Computed values

formula; symmetry; system; theory; remark; result; experiment
Hf3Sc3CoSb2; No. 189; -; SG4; without LO-TO splitting; highest phonon wavenumber at q = 0 (without LO–TO splitting) 230 1/cm; -
RuCuP; No. 216; -; DFT (r2SCAN); -; formation enthalpy -0.3 eV/atom; -
VS; No. 225; -; SevenNet-0 (machine-learned potential); not the ground state; total energy with respect to the Pnma structure 344.1 meV per atom; -
Ni7Ga; No. 139; -; DFT-PBEsol; -; "density 9.355 g/cm^3; mean nearest-neighbour (NN) spacing 2.444 Å; lattice parameter along the a axis 3.496 Å; lattice parameter c 13.96 Å; average first-shell bond length around the Ni site 2.565 Å"; -
CaPuO4; No. 166; -; DFT-PBEsol; without LO-TO splitting; highest phonon wavenumber at q = 0 (without LO–TO splitting) 646 1/cm; -
Pd2Si; No. 225; -; DFT (LDA); -; formation enthalpy -0.6 eV/atom; Pd2Si (P-62m): formation enthalpy = -240 kJ/mol (298 K)
Cu5Fe; No. 65; -; PET-OMat-S (machine-learned potential); -; formation enthalpy 0.1 eV/atom; -
Heusler FeCo2Ge; Fm-3m; -1% biaxial strain in the (110) plane; DFT (LDA); -; magnetic moment 1.3 μ_B/atom; unstrained FeCo2Ge (Fm-3m): saturation moment per atom = 1.525 μB (polycrystal, magnetometry)